{"formula": "W4S3Se4Te", "sg": "P3m1", "case": "P = 2 GPa", "xc": "rev-vdW-DF2", "volume [Å³/atom]": 19.4}
{"formula": "Co3Pd", "sg": "P-3m1", "case": "+1.5% uniaxial strain along [0001]", "xc": "PBEsol", "volume [Å³/atom]": 11.7}
{"formula": "Cu2CoSiS4", "sg": "I-42m", "case": "-0.8% biaxial strain parallel to (001)", "xc": "SevenNet-0 (machine-learned potential)", "volume [Å³/atom]": 17.5, "lab value": "unstrained Cu2CoSiS4 (I-42m): volume = 17.87 Å³/atom (diffraction)"}
{"formula": "C2Si3", "sg": "Imm2", "xc": "PBEsol", "volume [Å³/atom]": 11.8}
{"formula": "TaNb3As2N2", "sg": "Pmm2", "xc": "PBE", "volume [Å³/atom]": 14.4}
{"formula": "Ge2Bi2Te5", "sg": "R3m", "case": "-0.5% uniaxial strain along [1-100]", "xc": "rev-vdW-DF2", "volume [Å³/atom]": 31.7}
{"formula": "Gd6Ti2B5", "sg": "R-3m", "xc": "PBE+U", "volume [Å³/atom]": 21.9}
{"formula": "Sc3In2BN6", "sg": "P3m1", "xc": "PET-OMAD-S (machine-learned potential)", "volume [Å³/atom]": 10.7}
{"formula": "InGaN2", "sg": "R3m", "case": "+1.5% biaxial strain parallel to (0001)", "xc": "GFN1-xTB (tight binding)", "volume [Å³/atom]": 15.2}
{"formula": "wolframite-type scandium orthoniobate", "sg": "P2/c", "case": "-1% biaxial strain parallel to (001)", "xc": "PET-OMAD-S (machine-learned potential)", "volume [Å³/atom]": 11.4}
{"formula": "NiAs-type platinum monobismuthide", "xc": "CHGNet 0.3.0 (machine-learned potential)", "volume [Å³/atom]": 23.6, "lab value": "volume = 22.13 Å³/atom (diffraction)"}
{"formula": "YTiAl2O6", "sg": "R3", "xc": "r2SCAN", "volume [Å³/atom]": 10.3}
{"formula": "Ti2Ag", "sg": "I4/mmm", "xc": "r2SCAN", "volume [Å³/atom]": 17.1}
{"formula": "SnGeSc4Te8", "sg": "C222", "case": "+2% biaxial strain in the (001) plane", "xc": "PBE", "volume [Å³/atom]": 31.0}
{"formula": "Co2Ni2GeSi3", "sg": "Pm", "xc": "PBEsol", "volume [Å³/atom]": 11.9}
{"formula": "yttrium orthotantalate (YTaO4)", "sg": "P-4m2", "xc": "LDA", "volume [Å³/atom]": 10.9, "lab value": "YTaO4 (P2/c): volume = 12.22 Å³/atom (diffraction)"}
{"formula": "SbB2As3", "sg": "P-6m2", "xc": "PBE+D3(BJ)", "volume [Å³/atom]": 20.8}
{"formula": "WMo3S4Se4", "sg": "Cm", "case": "+3% uniaxial deformation along [001]", "xc": "PBE+D3(BJ)", "volume [Å³/atom]": 19.0}
{"formula": "MgZn2O3", "sg": "Imm2", "case": "+2.4% uniaxial deformation along [001]", "xc": "vdW-DF2", "volume [Å³/atom]": 13.0}
{"formula": "hexagonal Li3Sb", "sg": "P63/mmc", "case": "at 3 GPa", "xc": "MACE-MPA-0 (machine-learned potential)", "volume [Å³/atom]": 18.1, "lab value": "Li3Sb (P63/mmc) at ambient pressure: volume = 19.88 Å³/atom (diffraction)"}
{"formula": "β-stannous telluride", "case": "+2% biaxial strain parallel to (001)", "xc": "PBEsol", "volume [Å³/atom]": 32.2, "lab value": "unstrained SnTe (Fm-3m): volume = 31.55 Å³/atom (diffraction)"}
{"formula": "SrCaHf2O6", "sg": "P4/mmm", "xc": "PBE", "volume [Å³/atom]": 14.1}
{"formula": "K2TiMoO6", "sg": "Amm2", "xc": "PBEsol", "volume [Å³/atom]": 12.5}
{"formula": "AgCuSnSe3", "sg": "Cm", "case": "+1.5% uniaxial deformation along [100]", "xc": "PBE+D3", "volume [Å³/atom]": 25.6}